HSE06+D3(BJ) gives PbInS3 in P-31m a formation energy per atom of -0.41 eV/atom.

HSE06 predicts that NaLi2Zr3Rh3Sn3 in Imm2 (at 3 GPa) has a longest Na–X distance (X = first-shell neighbor) of 2.828 Å and a (V − V_0)/V_0 of -2.125 %.

r2SCAN+SOC predicts that GaRhF6 in R-3 has an effective mass of electrons of 2.66 m₀.

PBEsol gives RhCu3Ag in Cm a bulk modulus K of 173 GPa.

PBEsol predicts that ordered Mg0.5Zn0.5O in R3m (at 10 GPa) has a calculated minimum direct band gap of 1.762 eV. When Mg0.5Zn0.5O (alloy, P63mc) is measured, the band gap is 4.5 eV (film).

LC-ωPBE+SOC predicts that PdTlKCl3Br in Pm has a bulk modulus K of 13 GPa.

r2SCAN gives InYLa2N in P4/mmm a shear sound speed (polycrystalline) of 2.786 km s⁻¹ and a Debye temperature from elastic wave velocities of 311.7 K.

MS-PBEl gives Sn2PbTe2Se in C2 (remark: doubtful: it includes the strain energy of another functional's geometry) a formation energy referenced to the Immm phases of PbSn2Te3 and PbSn2Se3 of 11.05 meV per atom.

HSE06 predicts that SnPt2Co in P4/mmm (keeping the RhPt2Sn lattice) (remark: doubtful: the run may have ended in a false, metastable or unconverged electronic or spin state; without LO-TO splitting) has a highest phonon wavenumber at q = 0 (without LO–TO splitting) of 192 cm^-1.

PET-MAD-S 1.6 (machine-learned potential) predicts that SrCa3N2F2 in R-3m has a G_Hill of 46.36 GPa, a VRH-averaged elastic modulus E of 113.4 GPa, a Γ-point frequency of the computational cell's topmost phonon branch of 511.3 cm^-1, a formation energy referenced to the Fd-3m phases of Sr2NF and Ca2NF of 24.06 meV per atom, a Poisson's ratio (Voigt–Reuss–Hill average) of 0.223 and a longitudinal sound speed in the polycrystalline material of 6.127 km s⁻¹.

SCAN+rVV10 predicts that Hf2SSe2Te in P3m1 has a formation energy per atom of -1.40 eV/atom.

PET-OMAD-S (machine-learned potential) predicts that In6NP2As3 in P3m1 (+2% (0001) biaxial strain) has a volume per atom of 25.7 Å3/atom.